Simulation summary

PBE run on intermetallic CuSc (010) [Cmcm, no. 63], thickness t = 19.8 Å finished: DOS within ~0.2 eV of E_F = 0.900 states/eV per atom
PET-OMAD-S (machine-learned potential) run on Ta₃CN₂ (010) [Amm2, no. 38], thickness t = 9.2 Å finished: E_surf = 3.19 J/m²
PET-OMAD-S (machine-learned potential) run on Pt₂Se₃Te, Pt_Te× defect in a sheet, 24-atom host supercell, chemical potentials taken from the elemental phases finished: energy of formation = 1.56 eV
HSE06 run on Ti₂SiGeN₄O₂ [P1, no. 1] (remark: doubtful: it includes the strain energy of another functional's geometry) finished: energy of mixing ΔE_mix (reference states: TiGeN₂O and TiSiN₂O, both in space group Cc) = 2.315 meV per atom
PBE0@PBE run on BaSrHfZrO₆ [Pmmm, no. 47] finished: calculated VBM–CBM gap = 5.97 eV
PBEsol run on gallium chloride (GaCl₂) [Pnna, no. 52] finished: lattice parameter a = 7.080 Å, lattice constant b = 9.462 Å, unit cell dimension c = 9.496 Å, ρ = 2.937 g/cc, nearest-neighbor distance averaged over all atoms = 2.332 Å, shortest nearest-neighbor distance = 2.190 Å [experiment: a = 7.223, b = 9.721, c = 9.542 Å (diffraction, on the paper's own axes), density 2.74 g/cm³]
r²SCAN run on cubic CsCdBr₃ (remark: doubtful) finished: hole effective mass m_h* harmonically averaged over directions = 1.297 m0
PBE+D3 run on magnesium zinc oxide (MgZn₃O₄) [Pm3̄m, no. 221], Mg_Zn× defect, 32-atom host supercell, chemical potentials taken from the elemental phases finished: energy of formation = -2.74 eV